Simulation summary

A two-dimensional crystal of CsF (in the unit cell of TlF) was studied in HSE06@PBE, where its computed band gap equals 5.09 eV.
Within PBE0@PBE, WMoTe$_{4}$ (P-6m2) ([1-100] axis strained uniaxially by +1.6%) is found to have a computed band gap of 1.73 eV.
PbPdS$_{2}$ (Imma) was studied in WC (remark: doubtful: the gap is so narrow that the bands may be crossed or inverted), where its computed band gap equals 0.13 eV.
ZrSi2N4 (Pm) was studied in GLLB-SC, where its computed band gap equals 4.03 eV.
Within PBEsol, LaZr$_{3}$Si$_{4}$ (Pm) is found to have a computed band gap of 0.00 eV.
Within LDA, PbV$_{2}$O$_{6}$ (C2/m) ((001) plane strained biaxially by +0.5%) is found to have a computed band gap of 2.05 eV. Experimentally, unstrained PbV2O6 (Pnma) has a band gap of 2.6 eV.
Within HSE06, cubic double perovskite Ba$_{2}$BiTaO$_{6}$ (+1.6% biaxial strain in (001), no Poisson relaxation) is found to have a computed band gap of 3.82 eV. Experimentally, Ba2BiTaO6 (R-3) has a band gap of 3.2 eV (film, 40 nm, optical absorption).
Within PBE, RuPdGe$_{2}$ (Pmn2$_{1}$) is found to have a computed band gap of 0.00 eV.